First-principles data

| Crystal | Space group | Method | Remark | Result | measured |
|---|---|---|---|---|---|
| BeHF | C2/m | r²SCAN+rVV10 | - | atomic volume 10.1 Å^3/atom | - |
| Ra2SI2 | P-3m1 | r2SCAN | - | ρ 5.13 g cm⁻³; ΔE vs. competing phases 97 meV atom⁻¹; E_coh 3.73 eV/atom | - |
| CsCl-type CsH | Pm-3m | HSE06 | - | theoretical direct band gap 3.66 eV; ρ 3.95 g cm⁻³ | CsH (Fm-3m): band gap 4.4 eV (at zero pressure), density 3410 kg/m³ (298 K) |
| MoCoGa8 | Pm-3m | r2SCAN | - | enthalpy of formation -0.12 eV/atom | - |
| K2WCl6 | I4/mmm | r²SCAN+rVV10 | - | atomic volume 25.8 Å^3/atom | - |
| BaIn2Bi2 | P63/mmc | r2SCAN | - | enthalpy of formation -0.55 eV/atom | - |
| CoRuF6 | P312 | PBE | - | ρ 3.30 g cm⁻³; E_coh 4.02 eV/atom | - |
| Rb2NiP2 | I4/m | HSE06 | - | theoretical band gap 0.75 eV | - |
| K2Pt2In | P4/mbm | r2SCAN | - | ρ 7.57 g cm⁻³; ΔE vs. competing phases 94 meV atom⁻¹; E_coh 3.34 eV/atom; DOS at the Fermi level 0.57 per eV per atom | - |
| Cs3FeBr5 | I4/mcm | PBE | - | atomic volume 42.1 Å^3/atom | - |
| Mn5Si3-type Zr5Si3 | - | PBE | - | net spin moment 0.00 μ_B/atom | - |
| KTiSe2 | R-3m | r2SCAN | - | ρ 4.22 g cm⁻³; ΔE vs. competing phases 27 meV atom⁻¹; E_coh 4.07 eV/atom; DOS at the Fermi level 0.31 per eV per atom | - |
| lutetium carbodiimide | R-3c | r2SCAN | - | ρ 4.67 g cm⁻³; ΔE vs. competing phases -158 meV atom⁻¹; E_coh 6.39 eV/atom | - |
| Sc7Tl3 | Immm | r2SCAN | the magnetic order is undecided | largest site-resolved magnetic moment 0.49 μ_B; volume magnetization μ0M 0.20 T; magnitude of the spin polarisation P at the Fermi energy 75 %; ferromagnetic stabilization energy relative to the lowest competing magnetic order 0.0 meV per magnetic atom | - |
| LiCaAs | P63/mmc | PBE | - | atomic volume 20.9 Å^3/atom | - |
| wolframite-type magnesium molybdate | - | r2SCAN | - | enthalpy of formation -2.49 eV/atom | MgMoO4 (C2/m): formation enthalpy -329.9 kcal/mol (298 K) |
| stetindite (cerium(IV) silicate) | - | HSE06 | - | atomic volume 12.5 Å^3/atom | volume 12.49 Å³/atom (diffraction) |
| ZnGe5As2 | P2 | r²SCAN+rVV10 | - | ρ 5.34 g cm⁻³; ΔE vs. competing phases 16 meV atom⁻¹; E_coh 3.61 eV/atom | - |
| MgAl2S4 | R-3m | r²SCAN+rVV10 | - | atomic volume 20.5 Å^3/atom | MgAl2S4 (Pnma): volume 19.10 Å³/atom (diffraction) |
| dysprosium metaborate | P21/c | r²SCAN+rVV10 | - | atomic volume 11.7 Å^3/atom | - |
| Na2CrOsO6 | Fm-3m | r2SCAN | - | enthalpy of formation -1.71 eV/atom | - |
| KCu2VS4 | Ama2 | HSE06 | - | theoretical band gap 2.08 eV | - |
| LiCaF3 | Pnma | r2SCAN | - | atomic volume 10.8 Å^3/atom | - |
| Na4TaO4Cl | C2/m | PBE | - | net spin moment 0.00 μ_B/atom | - |
| NaAgIn2S4 | R-3m | r²SCAN+rVV10 | - | net spin moment 0.00 μ_B/atom | - |
| K2MoO3F | I4mm | r2SCAN | - | ρ 3.87 g cm⁻³; ΔE vs. competing phases 51 meV atom⁻¹; E_coh 4.77 eV/atom; DOS at the Fermi level 0.11 per eV per atom | - |
| cesium titanium iodide | Fm-3m | r²SCAN+rVV10 | - | reaction energy for release of solid iodine 0.70 eV per I atom; mass of iodine liberated in step 1 relative to initial sample mass 11.8 % | - |
| TaNi2Te3 | P21/m | PBEsol+DMFT at 600 K with a fixed double counting, paramagnetic | - | band gap of the paramagnetic state from DMFT 0.0 eV; ratio of the DMFT effective mass to the band mass 1.3; DMFT Sommerfeld coefficient per mole of formula units 6.7 mJ/(mol K²); largest DMFT instantaneous local moment m_inst along the spin quantisation axis 0.99 μ_B; maximum single-axis long-lived local moment of the paramagnetic phase from DMFT 0.1 μ_B | - |
| L21 ScPt2In | - | PBE | - | shear modulus of elasticity 26 GPa; Young's modulus 74 GPa | - |
| BaSb | P-62m | r²SCAN+rVV10 | - | net spin moment 0.00 μ_B/atom | - |
| CrSiSe3 | R-3 | r²SCAN+rVV10 | - | ρ 4.78 g cm⁻³; ΔE vs. competing phases -26 meV atom⁻¹; E_coh 4.00 eV/atom | - |
| Li3Ni2Sb2 | I-42d | r2SCAN | - | enthalpy of formation -0.45 eV/atom | - |